δ′-Ti2N (-1% (001) biaxial strain) was studied in GFN1-xTB (tight binding) (remark: without LO-TO splitting), where its highest zone-center phonon equals 348 cm-1. Within DFT (PBEsol), Rh3Zn2Sb in P-3m1, #164 (uniaxially strained by +2% along [11-20]) (remark: without LO-TO splitting) is found to have a highest zone-center phonon of 210 cm-1. ordered Hf0.5Zr0.5RhAs in P-4m2, #115 was studied in r2SCAN meta-GGA (remark: without LO-TO splitting), where its highest zone-center phonon equals 235 cm-1. SrRh3Ga2 in P6/mmm, #191 was studied in DFT (PBEsol) (remark: without LO-TO splitting), where its highest zone-center phonon equals 281 cm-1. Within PET-OMat-S (machine-learned potential), Ru5NiAl6 in P4/mmm, #123 (remark: without LO-TO splitting) is found to have a highest zone-center phonon of 348 cm-1. Cr3Si-type V3Ge (uniaxially strained by -1.5% along [001]) was studied in r2SCAN meta-GGA (remark: without LO-TO splitting), where its highest zone-center phonon equals 294 cm-1. Ru2O3 in Immm was studied in DFT (PBEsol) (remark: without LO-TO splitting), where its highest zone-center phonon equals 559 cm-1. In4Al2PBi5 in P3m1, #156 (lattice parameters set to In4Al2PSb5 values) was studied in PET-OMAD-S (machine-learned potential) (remark: without LO-TO splitting), where its highest zone-center phonon equals 305 cm-1. Within DFT (PBEsol), Cs2GaCl5 in I4mm (on the lattice of Cs2InCl5) (remark: without LO-TO splitting) is found to have a highest zone-center phonon of 338 cm-1. LiAgCu in Imm2, #44 was studied in DFT (PBEsol) (remark: without LO-TO splitting), where its highest zone-center phonon equals 386 cm-1. Mn2AlB2 MAB phase in Cmmm (-1% uniaxial strain along [100]) was studied in r2SCAN meta-GGA (remark: without LO-TO splitting), where its highest zone-center phonon equals 929 cm-1. Sb2CrO2Te3 in I4/mmm, #139 was studied in r2SCAN meta-GGA (remark: without LO-TO splitting), where its highest zone-center phonon equals 347 cm-1. Within r2SCAN meta-GGA, CsTlTiCl5Br in Imm2, #44 (remark: without LO-TO splitting) is found to have a highest zone-center phonon of 328 cm-1. NaAg4Cl5 in I4/mmm, #139 (uniaxially strained by +1.5% along [001], zero transverse strain) was studied in PET-MAD-S 1.6+D3(BJ) (machine-learned potential) (remark: without LO-TO splitting), where its highest zone-center phonon equals 201 cm-1. Within r2SCAN meta-GGA, CN in Pnnm, #58 (+0.5% (010) biaxial strain) (remark: without LO-TO splitting) is found to have a highest zone-center phonon of 1339 cm-1. Experimentally, unstrained CN (Pbca) has a highest zone-centre phonon of 2340 cm⁻¹ (20 K, Raman spectroscopy). Within HSE06 hybrid DFT, TiPtHg in P4/nmm (+1.2% shear strain between [100] and [001]) (remark: without LO-TO splitting) is found to have a highest zone-center phonon of 266 cm-1. Pd7Ga in Fm-3m, #225 was studied in DFT (PBEsol) (remark: without LO-TO splitting), where its highest zone-center phonon equals 250 cm-1. Within DFT (PBEsol), RbCdP in P4/nmm (remark: without LO-TO splitting) is found to have a highest zone-center phonon of 248 cm-1. Within r2SCAN meta-GGA, Y6WO12 in R-3, #148 (uniaxially strained by +2.4% along [0001]) (remark: without LO-TO splitting) is found to have a highest zone-center phonon of 781 cm-1. HfZrTiS6 in P3m1 (-0.75% uniaxial strain along [11-20]) was studied in PET-OMat-S+D3(BJ) (machine-learned potential) (remark: without LO-TO splitting), where its highest zone-center phonon equals 363 cm-1. Within DFT (PBEsol), YZnGa in P63mc (remark: without LO-TO splitting) is found to have a highest zone-center phonon of 221 cm-1. ordered InP0.875As0.125 in R3m, #160 was studied in r2SCAN meta-GGA (remark: without LO-TO splitting), where its highest zone-center phonon equals 336 cm-1. Within vdW-DF3-opt2, KLiMgTe2 in P3m1, #156 (remark: without LO-TO splitting) is found to have a highest zone-center phonon of 310 cm-1. Within PET-OMat-S (machine-learned potential), Zr4TiAg in P4/mmm, #123 (remark: without LO-TO splitting) is found to have a highest zone-center phonon of 208 cm-1. Within r2SCAN meta-GGA, ordered Mg0.5Cd0.25Zn0.25O in I-42m, #121 (+1.6% (001) biaxial strain) (remark: without LO-TO splitting) is found to have a highest zone-center phonon of 523 cm-1. Within r2SCAN meta-GGA, SrCaNI in P-3m1, #164 (-0.5% (0001) biaxial strain) (remark: without LO-TO splitting) is found to have a highest zone-center phonon of 449 cm-1. Within r2SCAN meta-GGA, Pb3SnO6 in R-3, #148 (remark: without LO-TO splitting) is found to have a highest zone-center phonon of 667 cm-1. CaCoMnGe2 in I-4m2, #119 (biaxially strained by +1.5% in the (001) plane, cell otherwise fixed) was studied in DFT (PBEsol) (remark: without LO-TO splitting), where its highest zone-center phonon equals 294 cm-1. Within MACE-MPA-0+D3(BJ) (machine-learned potential), ScAlPAs in R3m (remark: without LO-TO splitting) is found to have a highest zone-center phonon of 391 cm-1. Within r2SCAN meta-GGA, BaIn2 in Imma, #74 (remark: without LO-TO splitting) is found to have a highest zone-center phonon of 137 cm-1. Within PET-OMat-S (machine-learned potential), LaRu2Si2B in P4/mmm (remark: without LO-TO splitting) is found to have a highest zone-center phonon of 568 cm-1. GeH4 in C2/c, #15 (external pressure of 8 GPa) was studied in r2SCAN+rVV10 (remark: without LO-TO splitting), where its highest zone-center phonon equals 2253 cm-1.